Simulation summary

LaCoPoO6 in P312, +4.5% biaxial strain in the (0001) plane, other dimensions held / PET-MAD-S 1.6 (machine-learned potential) / E_strained − E_unstrained 55.94 meV per atom / direction-averaged in-plane stress σip (positive for tension) 13.29 GPa
CS14 in R-3m, at 4.5 GPa / BEEF-vdW / cell volume per atom 22 Å^3/atom; vs measured: CS14 (R-3m) at ambient pressure: volume = 25.30 Å³/atom (diffraction)